First-principles data

TiSiCSn in R3m, rhombohedral by AM05 => magnetization M 0.11 μB per atom
VCuPd2 in F222 by PBEsol => magnetization M 0.25 μB per atom
MoCu2Ni in P4/mmm, tetragonal, on the lattice of MoRu2Ni by BLYP => magnetization M 0.57 μB per atom
D022 VPd3 in I4/mmm by PBEsol => magnetization M 0.08 μB per atom
PRhF6 in R-3, rhombohedral by WC => magnetization M 0.25 μB per atom
MnZnO2 in P-4m2, tetragonal by vdW-DF-cx => magnetization M 1.25 μB per atom
CoNi3 in C2/m, monoclinic by OFR2 => magnetization M 0.90 μB per atom [measured: Co0.25Ni0.75 (alloy, fcc, Fm-3m): saturation moment per atom 0.876 μB (298 K)]
GdPd2In in Fm-3m, -1% biaxial strain in the (001) plane by HSE06 => magnetization M 1.82 μB per atom
Mo2Ru3Ni in P-6m2, hexagonal by GAM => magnetization M 0.13 μB per atom
awaruite (Ni3Fe) by r²SCAN => magnetization M 1.32 μB per atom [measured: saturation moment per atom 1.2 μB (Cu3Au type, ordered, approximate)]
CoPdCu2N in P4/mmm, -1.5% biaxial strain in the (001) plane by AM05 => magnetization M 0.29 μB per atom
Hf2Zr3VN6 in P-62m, hexagonal by TM => magnetization M 0.08 μB per atom
IrCo2AlGa2 in I4mm, tetragonal by HSE03 => magnetization M 0.35 μB per atom
HfRu3N4 in Pm-3m, cubic by HSE06 => magnetization M 0.33 μB per atom
D019 WCo3 in P63/mmc, +3% biaxial strain in the (10-10) plane by optB88-vdW => magnetization M 0.23 μB per atom
VAu in P4/nmm, tetragonal by v2-sregTM => magnetization M 0.36 μB per atom
L21 MnPd2Ge by r²SCAN => magnetization M 1.08 μB per atom [measured: saturation moment per atom 0.8 μB]
CdI2-type vanadium(II) iodide, +3% uniaxial strain along [1-100], other dimensions held by DD-RSH-CAM => magnetization M 1.00 μB per atom
FeRu3 in C2/m, monoclinic by LDA (remark: not the ground state) => magnetization M 0.38 μB per atom
Ti3Cr2Si2C7 in R3m, rhombohedral by HISS => magnetization M 0.29 μB per atom
Mn2CoIn in F-43m, cubic by HSE06 (remark: not the ground state) => magnetization M 2.62 μB per atom [measured: saturation moment per atom 0.475 μB (polycrystal, 5 K, SQUID)]
Sr2Fe2OSe2F2 in I4/mmm, tetragonal, at 4 GPa by rVV10 => magnetization M 0.79 μB per atom
2H-VS2 in P63/mmc by BEEF-vdW => magnetization M 0.32 μB per atom
TiFeO3 in Amm2 by LAK => magnetization M 0.80 μB per atom